CaCdOTe (Cmcm, orthorhombic) / rev-vdW-DF2 / volume per atom 22.7 Å3/atom
HCl (I4mm, tetragonal), under an applied pressure of 1 GPa / PET-MAD-S 1.6+D3(BJ) (machine-learned potential) / volume per atom 16.8 Å3/atom [observed: HCl (Cmc21) at ambient pressure: volume = 19.77 Å³/atom (diffraction)]
Ga3AlP2As2 (Pmm2), -1% uniaxial strain along [001] / DFT (PBE) / volume per atom 22.1 Å3/atom
cubic SrTiO3, biaxially strained by -3.6% in the (110) plane / DFT (PBE) / volume per atom 11.6 Å3/atom [observed: unstrained SrTiO3 (Pm-3m): volume = 11.85 Å³/atom (diffraction)]
rock-salt VN / PET-OMat-S (machine-learned potential) / volume per atom 8.8 Å3/atom [observed: volume = 8.77 Å³/atom (diffraction)]
gamma-CsPbI3 (Pnma, orthorhombic) / PET-MAD-S 1.6 (machine-learned potential) / volume per atom 46.1 Å3/atom [observed: volume = 47.46 Å³/atom (295 K, diffraction)]
PbSiGe2 (P3m1, trigonal), under an applied pressure of 3 GPa / DFT (PBEsol) / volume per atom 25.6 Å3/atom
TiSiC2 (P3m1) / MACE-MPA-0 (machine-learned potential) / volume per atom 11.9 Å3/atom
ScAlO3 (R-3c), at 5 GPa / DFT (PBEsol) / volume per atom 9.2 Å3/atom [observed: ScAlO3 (Pnma) at ambient pressure: volume = 9.30 Å³/atom (293 K, diffraction)]
Pd2SeTe (P-6m2, hexagonal), biaxially strained by -2% in the (0001) plane / PET-MAD-S 1.6 (machine-learned potential) / volume per atom 20.1 Å3/atom
SnGe9 (R3m, rhombohedral) / SevenNet-0 (machine-learned potential) / volume per atom 25.0 Å3/atom
Sn3GeSi (R3m, rhombohedral), biaxially strained by -1% in the (0001) plane / DFT (PBE) / volume per atom 30.0 Å3/atom
tetragonal ZrO2, biaxially strained by +0.75% in the (110) plane / PET-OMAD-S (machine-learned potential) / volume per atom 11.2 Å3/atom [observed: unstrained ZrO2 (P42/nmc): volume = 11.16 Å³/atom (diffraction)]
Se (P3_121, trigonal), biaxially strained by +2% in the (0001) plane / PBE+D3(BJ) / volume per atom 25.1 Å3/atom [observed: unstrained Se (P3121): volume = 26.10 Å³/atom (diffraction)]
In2Al2PAs3 (R3m, rhombohedral) / MACE-MPA-0 (machine-learned potential) / volume per atom 25.5 Å3/atom
Ge2SbGaTe5 (P3m1, trigonal), biaxially strained by +1.2% in the (0001) plane / rev-vdW-DF2 / volume per atom 28.7 Å3/atom
orthorhombic tridymite (SiO2) (C222_1, orthorhombic), ε_[010] = -1%, uniaxial / Tersoff (force field) / volume per atom 15.7 Å3/atom [observed: unstrained SiO2 (C2221): volume = 15.08 Å³/atom (diffraction)]
CuAu-I ordered InGaAs2 (P-4m2, tetragonal) / DFT (LDA) / volume per atom 24.7 Å3/atom
cubic perovskite YAlO3, under an applied pressure of 15 GPa / SevenNet-0+D3(BJ) (machine-learned potential) / volume per atom 9.5 Å3/atom [observed: YAlO3 (P63/mmc) at ambient pressure: volume = 12.34 Å³/atom (diffraction)]
ZrSiO4 (P4/nbm, tetragonal) / rigid-ion Morse (force field) / volume per atom 9.9 Å3/atom [observed: ZrSiO4 (I41/amd): volume = 10.88 Å³/atom (diffraction)]
ZrTi3S8 (Cmmm, orthorhombic) / DFT (PBE) / volume per atom 20.7 Å3/atom
B2 MnAu (Pm-3m) / PET-OMat-S (machine-learned potential) / volume per atom 16.6 Å3/atom
GeBi3SbTe7 (P3m1, trigonal) / r²SCAN+rVV10 / volume per atom 33.1 Å3/atom
HfSiO4 (Cmmm, orthorhombic) / PET-MAD-S 1.6 (machine-learned potential) / volume per atom 10.1 Å3/atom [observed: HfSiO4 (I41/amd): volume = 10.73 Å³/atom (diffraction)]
V2O5 (I4/mmm, tetragonal), under an applied pressure of 5 GPa / DFT (PBE) / volume per atom 15.0 Å3/atom [observed: V2O5 (Pmmn) at ambient pressure: volume = 12.65 Å³/atom (diffraction)]
InB3P4 (R3m), at 3 GPa / DFT (PBE) / volume per atom 14.3 Å3/atom
LaI3 (P6_3/m, hexagonal) / PBE+D3(BJ) / volume per atom 38.3 Å3/atom
MgZnO2 (R-3m, rhombohedral), ε_[1-100] = -1%, uniaxial / rigid-ion Morse (force field) / volume per atom 9.2 Å3/atom
NiAuSi4 (P4/mmm) / PET-OMat-S (machine-learned potential) / volume per atom 16.0 Å3/atom
VNbS4 (Cmmm, orthorhombic), under an applied pressure of 8 GPa / DFT (LDA) / volume per atom 16.9 Å3/atom
GaAl2As3 (P3m1, trigonal), ε_[1-100] = -0.8%, uniaxial / MS2 / volume per atom 22.9 Å3/atom
AgAsO3 (R3m, rhombohedral) / WC / volume per atom 13.8 Å3/atom [observed: AgAsO3 (Pca21): volume = 13.57 Å³/atom (diffraction)]